At the HSEsol level, AgSi2BP4 (space group I-4) shows an E_form of -0.1 eV/atom. According to r²SCAN, Hf3Tl (space group R3m) has an E_form of 0.0 eV/atom. According to the Hubbard-I limit (on PBEsol, with multiplets scaled to measurement), monoclinic EuBiO4 (space group C2/c) has a CT energy (filled bands → 4f) of 3.6 eV and a Hubbard-I lanthanide valency of 3. According to r²SCAN+rVV10, Te8IBr (space group P1) has a density of 5.78 g/cm^3, an energy above the convex hull of competing phases of 34 meV atom⁻¹ and a cohesive energy (E_coh) of 2.31 eV/atom. At the r²SCAN level, tetragonal EuAuSi (space group I41md) shows an E_form of -0.8 eV/atom. At the GGA-PBE level, CsCl-type thorium monotelluride shows a magnetic moment of 0.0 μB per atom. According to GGA-PBE, orthorhombic RbBeF3 (space group P212121) has an E_form of -3.1 eV/atom. According to r²SCAN+rVV10, trigonal Gd2Y3P4 (space group P-3m1) has a density of 5.33 g/cm^3, a cohesive energy (E_coh) of 5.63 eV/atom and an electronic DOS g(EF) of 0.171 per eV per atom.